Simulation summary

hexagonal CaLu4Si3 in P-6c2, No. 188 by r2SCAN meta-GGA => net magnetic moment μ 0.00 μB per atom
hexagonal InN by r2SCAN meta-GGA => cell volume per atom 15.7 Å^3/atom; vs experiment: volume = 15.39 Å³/atom (diffraction)
L12 TiPt3 in Pm-3m, double counting: fixed, kelvin: 600 by PBEsol+DMFT at 600 K with a fixed double counting => magnetic-ion PDOS normalized to the total DOS at the poorer DMFT gap edge (0 when the gap is absent or determined by a wide band) 0.0 %
orthorhombic K2MnCl4 in I212121, No. 24 by r²SCAN+U => maximum on-site magnetic moment 4.49 μB, saturation magnetic polarisation Js 0.00 T, energy of the lowest non-ferromagnetic order relative to the ferromagnetic state -16 meV per magnetic atom
CrNb2O6 in Cmmm by r²SCAN+U => calculated smallest direct band-gap energy Eg,dir 1.47 eV
orthorhombic SrMnHf2O6 in Cmcm, No. 63 by r²SCAN+U => E_hull (compound itself excluded from the hull) 41 meV atom⁻¹
tetragonal Rb2MgCl4 in I4/mmm, No. 139 by HSE06 hybrid DFT => calculated band gap 6.37 eV
rhombohedral FeVO3 in R-3, No. 148 by r²SCAN+U => density ρ 5.07 g/cm³, E_hull (compound itself excluded from the hull) -1 meV atom⁻¹
BaGe2 in Imma by r2SCAN meta-GGA => cell volume per atom 28.4 Å^3/atom; vs experiment: BaGe2 (I41/amd): volume = 27.76 Å³/atom (diffraction)
trigonal Co2PtO6 in P-31m, No. 162 by r2SCAN meta-GGA => maximum on-site magnetic moment 0.85 μB, saturation magnetic polarisation Js 0.00 T, energy of the lowest non-ferromagnetic order relative to the ferromagnetic state -84 meV per magnetic atom
cubic Y3Sc2Al3O12 in Ia-3d, No. 230 by DD-r²SCANH with spin-orbit coupling => DD-r2SCANH minimum direct gap minus fundamental gap 0.00 eV
BaMnO4 in P212121 by HSE06 hybrid DFT => HSE06 band gap 1.84 eV
ScAsO3 in R3c by r²SCAN+D4 => calculated band gap 1.32 eV
EuRe2Al4 in I4/mmm by r2SCAN meta-GGA => bulk modulus 153 GPa
orthorhombic SrCuCrF7 in Imma, No. 74 by HSE06 hybrid DFT => calculated smallest direct band-gap energy Eg,dir 4.30 eV
orthorhombic CrMn2C2 in Pnma, No. 62 by DFT (PBE) => density ρ 7.26 g/cm³, E_hull (compound itself excluded from the hull) 25 meV atom⁻¹, cohesive energy of the solid 5.59 eV/atom, density of states at the Fermi energy 0.63 per eV per atom
monoclinic MnCl in P21/m, No. 11 by r²SCAN+U+rVV10 => density ρ 3.41 g/cm³
tetragonal W2NiB2 in I4/mmm, No. 139 by r2SCAN meta-GGA => net magnetic moment μ 0.00 μB per atom
hexagonal Na2IrSi3 in P63/mmc, No. 194 by DFT (PBE) => calculated band gap 0.00 eV
NaAlMo2O8 in C2/c by r2SCAN meta-GGA => calculated smallest direct band-gap energy Eg,dir 4.34 eV; vs experiment: optical gap = 4.5 eV (monoclinic, ceramic, diffuse reflectance)
tetragonal YCuOSe in P4/nmm, No. 129 by DFT (PBE) => E_f -1.96 eV/atom
monoclinic ordered Cs1.5Rb1.5AuN6 in C2/m, No. 12 by HSE06 hybrid DFT => calculated smallest direct band-gap energy Eg,dir 2.28 eV
trigonal Li13Sn5 in P-3m1, No. 164 by derived from the RPA on formation and cohesion (on r²SCAN's orbitals) => ΔEf per Li atom (RPA) -0.62 eV
pavonite (AgBi3S5) by DFT (PBEsol) => density ρ 6.89 g/cm³; vs experiment: density = 6.8 g/cm³ (pavonite, synthetic)
orthorhombic EuPdSn2 in Cmcm, No. 63 by r2SCAN meta-GGA => cell volume per atom 24.2 Å^3/atom
orthorhombic Na2IrH7 in Imm2, No. 44 by r2SCAN meta-GGA => E_f -0.36 eV/atom
InBr3 in P21/c by r²SCAN+rVV10 => cell volume per atom 33.5 Å^3/atom; vs experiment: InBr3 (C2/m): volume = 30.33 Å³/atom (diffraction)
tetragonal K2Mg2BiSb in P4/nmm, No. 129 by HSE06 hybrid DFT => calculated smallest direct band-gap energy Eg,dir 1.30 eV
tetragonal ZnTiN2 in I-42d, No. 122 by the RPA on the volume (on PBEsol's orbitals) => RPA equilibrium volume 12.14 Å^3/atom
AgHgF8 in Imm2 by DFT (PBE) => cell volume per atom 19.2 Å^3/atom
hexagonal GdMgTl in P63/mmc, No. 194 by DFT (PBE) => E_f -0.31 eV/atom
tetragonal CrO in P42/mmc, No. 131 by r²SCAN+U => E_f -1.90 eV/atom